Computed values

1. Al4P3As [Amm2], under -1.2% of biaxial strain in the (001) plane: DFT (LDA) lattice constant a 3.838 Å, lattice constant b 7.675 Å, lattice constant c 11.12 Å
2. ordered GaP0.8As0.2 [No. 8]: DFT-PBEsol lattice constant a 12.85 Å, lattice constant b 3.876 Å, lattice constant c 9.493 Å
3. Sc2InGaN4 [Cmmm]: DFT-PBE lattice constant a 6.373 Å, lattice constant b 9.173 Å, lattice constant c 3.165 Å
4. Al2NiNb [No. 119]: DFT-PBEsol lattice constant a 3.775 Å, lattice constant c 8.089 Å
5. ordered In0.5Ga0.5Se0.5Te0.5 [No. 156]: PBE+D3(BJ) lattice constant a 4.051 Å, lattice constant c 33.12 Å, density 5.519 g/cm³, mean distance to the nearest neighbour 2.640 Å, mean spacing of the layers 8.280 Å
6. Si2CGe [No. 25]: DFT-PBE lattice constant a 3.469 Å, lattice constant b 3.574 Å, lattice constant c 5.108 Å
7. V2Mo8Ge3Si3 [C2]: DFT-r2SCAN lattice constant a 10.84 Å, lattice constant b 9.721 Å, lattice constant c 4.844 Å
8. Cu2Ni [No. 12]: DFT-PBE lattice constant a 8.403 Å, lattice constant b 2.540 Å, lattice constant c 7.165 Å, density 8.907 g/cm³, mean distance to the nearest neighbour 2.502 Å, β of the conventional cell 115.1 °
9. antiperovskite Sr3NSb [Pm-3m]: DFT-PBE lattice constant a 5.216 Å, density 4.665 g/cm³, mean distance to the nearest neighbour 2.824 Å, mean distance from Sb to its 12 nearest neighbours 3.688 Å [measured: a = 5.173 Å (Guinier powder XRD)]
10. magnesium silver antimonide [No. 119], selenium substituting for antimony (SeSb), biaxial ε∥ = +1.2% on (001), doping level 1/8: DFT-PBEsol lattice constant a 4.631 Å, lattice constant c 6.334 Å, mean distance from the doped site to its 4 nearest neighbours 2.831 Å, change in volume per atom -0.520 %
11. ordered W0.25Mo0.75C [No. 44], tantalum substituting for tungsten (TaW), substituted fraction x = 1/4: DFT-PBEsol lattice constant a 2.899 Å, lattice constant b 11.26 Å, lattice constant c 5.021 Å, mean distance from the doped site to its 6 nearest neighbours 2.217 Å, change in volume per atom 0.559 %
12. HfZrCN [R3m]: DFT-PBEsol lattice constant a 3.242 Å, lattice constant c 15.89 Å, density 10.18 g/cm³, mean distance to the nearest neighbour 2.282 Å, shortest distance between two atoms 2.273 Å
13. GeSiO4 [Pc]: DFT-PBEsol lattice constant a 5.029 Å, lattice constant b 5.111 Å, lattice constant c 8.634 Å, density 3.029 g/cm³, mean distance to the nearest neighbour 1.649 Å, β of the conventional cell 125.5 °
14. ZrHfCO [No. 160], fluorine substituting for oxygen (FO), substituted fraction x = 1/7: DFT-PBEsol lattice constant a 3.253 Å, lattice constant c 16.08 Å, mean distance from the doped site to its 6 nearest neighbours 2.450 Å, change in volume per atom 1.017 %
15. alumina [No. 160], silicon substituting for aluminum (SiAl) (5-fold site), substituted fraction x = 1/14: DFT-r2SCAN lattice constant a 3.019 Å, lattice constant c 17.24 Å, mean distance from the doped site to its 5 nearest neighbours 1.740 Å, change in volume per atom 0.645 %
16. lead carbonate, (010) slab, ~8 Å thick: DFT-PBEsol lattice constant a 6.067 Å, lattice constant b 8.480 Å, mean distance to the nearest neighbour 1.520 Å, height between the outermost atoms 7.291 Å